DFT results

SnCuO2 in P4mm, sheet, 2 layers by PBE+D3 (remark: doubtful) -> WF 4.99 eV
WC(10-10) surface in P6_3/mmc, no. 194, 10.1 Å thick film by PBE -> WF 4.63 eV; vs experiment: WC (P-6m2): work function 4.3 eV (approximate value)
C in R-3m, no. 166, 2D slab, thickness of 2 layers by LDA -> WF 4.64 eV; vs experiment: C (P63/mmc): work function 4.8 eV (film, 7 layers, Kelvin probe force microscopy in ultra-high vacuum)
GaSbSe2Te in R3m, no. 160, 2D slab, thickness of 3 layers by LDA (remark: doubtful) -> WF 5.48 eV
L12 LaPd3 in Pm-3m, (111) surface, 7.3 Å film by r²SCAN -> WF 3.54 eV
Ta3Ge4Si2(001) surface in C2, no. 5, 20.0 Å thick film by optB88-vdW -> WF 4.51 eV
TiSi(100) surface in Cmmm, no. 65, 7.2 Å thick film by PBEsol -> WF 3.95 eV
Bh CoPt in P-6m2, (11-20) surface, 9.4 Å film by PBEsol -> WF 4.95 eV
TiGeSi in F222, (110) surface, 4.2 Å film by LDA -> WF 4.00 eV
Mg2Zn, thin film exposing the (001) face, ~10 Å slab cut parallel to {0001} of the hexagonal parent structure, with In occupying the outermost Mg sites by LDA -> WF 4.26 eV
GaAl2N2As(100) surface in I-4m2, no. 119, 5.1 Å thick film by LDA -> WF 4.21 eV
B1 PbS(110) surface, 6.4 Å thick film by SCAN -> WF 4.45 eV; vs experiment: PbS (Fm-3m): work function 4.8 eV
AgCuIn4(100) surface in I422, no. 97, 13.5 Å thick film by r²SCAN -> WF 4.10 eV
NbP(110) surface in I4_1md, no. 109, 4.7 Å thick film by revPBE -> WF 4.56 eV
hexagonal NiSe in P63/mmc, (10-10) surface, 6.3 Å film by PBE -> WF 4.90 eV
RuCuAl2 in P4/mmm, (110) surface, 8.5 Å film by LDA -> WF 5.00 eV
Ti2CN in P4/mmm, (110) surface, 6.4 Å film by PBE -> WF 3.46 eV
Be3Ni(100) surface in I4/mmm, no. 139, 9.4 Å thick film by PBEsol -> WF 4.75 eV
W6C5(110) surface in C2/m, no. 12, 8.7 Å thick film by PBE -> WF 4.40 eV
NbW2CN2(100) surface in C2, no. 5, 12.1 Å thick film by PBE -> WF 3.62 eV
HfP(001) surface in Fm-3m, no. 225, 15.7 Å thick film by PBEsol -> WF 3.84 eV
Ir3Pt in Pmmn, (001) surface, 10.9 Å film by PBE -> WF 4.86 eV
NiCuAl3(11-20) surface in P3m1, no. 156, 6.2 Å thick film by PBE -> WF 4.56 eV
Sr2N in R-3m, (11-20) surface, 3.8 Å film by PBEsol -> WF 1.86 eV
ZrNbCN(11-20) surface in P3m1, no. 156, 7.8 Å thick film by PBE -> WF 2.98 eV
hexagonal WSi2(0001) surface, 13.3 Å thick film by HSE06 -> WF 4.23 eV; vs experiment: WSi2 (I4/mmm): work function 4.7 eV (approximate mid-value of reported values)
AuCu3Sn4(10-10) surface in P-3m1, no. 164, 7.4 Å thick film by PBEsol -> WF 4.20 eV
α-Ta(110) surface, 21.1 Å thick film by PW91 -> WF 4.76 eV; vs experiment: work function 4.8 eV (single crystal, (110) face, linear temperature fit extrapolated to 0 K, thermionic emission)
Li2AgSn2(001) surface in I4_1/amd, no. 141, 14.9 Å thick film by PBEsol -> WF 3.94 eV
CdAl5 in P2/m, (001) surface, 21.6 Å film by WC -> WF 4.04 eV
WAs(10-10) surface in P6_3mc, no. 186, 7.9 Å thick film by PBE -> WF 4.40 eV
β-tin Si(001) surface, 10.5 Å thick film by r²SCAN -> WF 4.42 eV; vs experiment: Si (Fd-3m): work function 4.85 eV (single crystal, (001) face, 2x1 reconstructed clean surface)